First-principles data

GeS2 (P21/c) by r2SCAN → volume 24.5 Å³ per atom; vs lab value: GeS2 (I-42d): volume = 22.88 Å³/atom (diffraction)
Ta7Mo (P4/mmm), -1% biaxial strain in the (001) plane by r2SCAN → volume 17.6 Å³ per atom
Ni$_{5}$B$_{2}$ (#65), spin-polarized, FM by HSE06 (remark: doubtful) → volume 9.6 Å³ per atom
RbTaP$_{2}$O$_{8}$ (#12), +1% axial strain in the [001] direction by PET-MAD-S 1.6 (machine-learned potential) → volume 16.0 Å³ per atom
Cs2RbKCd4P4 (C2/m), -1% biaxial strain in the (010) plane by r2SCAN → volume 30.4 Å³ per atom
ZrSnSe2Te2 (P-3m1) by r²SCAN+rVV10 → volume 28.5 Å³ per atom
HfZn (P4/nmm) by PBEsol → volume 17.5 Å³ per atom
silver phosphate (#121) by SevenNet-0 (machine-learned potential) → volume 15.0 Å³ per atom; vs lab value: Ag3PO4 (P-43n): volume = 13.68 Å³/atom (diffraction)
Rb2NaFeBr6 (Fm-3m) by vdW-DF2 (remark: not the ground state) → volume 33.6 Å³ per atom
MoOs$_{3}$ (#59), +1.5% isotropic strain within the (100) plane by PET-OMAD-S (machine-learned potential) → volume 14.5 Å³ per atom
Co$_{5}$CuGa$_{4}$ (#123) by PET-OMat-S (machine-learned potential) → volume 11.8 Å³ per atom
Ba$_{2}$CuSi$_{2}$O$_{7}$ (#113), at 4 GPa by SevenNet-l3i5 (machine-learned potential) → volume 15.1 Å³ per atom; vs lab value: Ba2CuSi2O7 (P-421m) at ambient pressure: volume = 15.19 Å³/atom (diffraction)
rhombohedral indium monoselenide by rev-vdW-DF2 → volume 29.9 Å³ per atom
Ba3ScAl2O9 (P-3m1) by PBEsol → volume 12.6 Å³ per atom
SrCd5P4 (P-3m1) by SOGGA → volume 21.6 Å³ per atom
ZrRuCoGa (#216) by r2SCAN → volume 14.5 Å³ per atom
ZnHgSSe (#156), -1.5% isotropic strain within the (10-10) plane by vdW-DF-C09 → volume 23.6 Å³ per atom
Sc$_{2}$GaF$_{9}$ (#164), -3.6% axial strain in the [0001] direction by HSE06 → volume 15.3 Å³ per atom
YScAl$_{6}$ (#123) by PET-MAD-S 1.6 (machine-learned potential) → volume 18.2 Å³ per atom
AgHgInTe$_{3}$ (#9) by PET-OMat-S (machine-learned potential) → volume 35.8 Å³ per atom
InAl$_{2}$GaAs$_{2}$P$_{2}$ (#8) by PBEsol → volume 22.8 Å³ per atom
Pt$_{7}$Al$_{3}$ (#12) by PBEsol → volume 14.6 Å³ per atom
YOBr (P4/nmm) by vdW-DF2 → volume 22.2 Å³ per atom
Y2AuMg (Fm-3m), -2% biaxial strain in the (111) plane by r2SCAN → volume 24.1 Å³ per atom
dinickel phosphide (#140) by PBEsol → volume 11.3 Å³ per atom; vs lab value: Ni2P (P-62m): volume = 11.17 Å³/atom (diffraction)
C7H8O2Se (P-1) by r²SCAN+D3(BJ) → volume 9.8 Å³ per atom
SrWPO$_{2}$ (#123), at 4 GPa by LDA → volume 14.8 Å³ per atom
hcp tantalum by r2SCAN → volume 18.5 Å³ per atom; vs lab value: Ta (P-421m): volume = 18.44 Å³/atom (295 K, diffraction)
CaAgSe$_{2}$ (#123) by SevenNet-l3i5 (machine-learned potential) → volume 23.9 Å³ per atom
Ba$_{3}$GeAlSn$_{2}$ (#44), -1.5% axial strain in the [100] direction by HSE06 → volume 34.7 Å³ per atom
silicon diselenide (#20) by TPSS → volume 29.6 Å³ per atom; vs lab value: SiSe2 (Ibam): volume = 28.25 Å³/atom (diffraction)
SrCuSeF (#129), +0.75% isotropic strain within the (001) plane by r2SCAN → volume 18.3 Å³ per atom; vs lab value: unstrained SrCuSeF (P4/nmm): volume = 18.25 Å³/atom (diffraction)